Fe8Co7Pt [P4/mmm] by EAM (force field) (remark: without LO-TO splitting) -> top zone-centre optical mode 289 1/cm
cubic ZrO2 [Fm-3m], at 4 GPa by GGA-PBEsol (remark: without LO-TO splitting) -> top zone-centre optical mode 584 1/cm [experimental value: ZrO2 (monoclinic, P21/c) at ambient pressure: highest zone-centre phonon = 753 cm⁻¹ (powder, Raman spectroscopy)]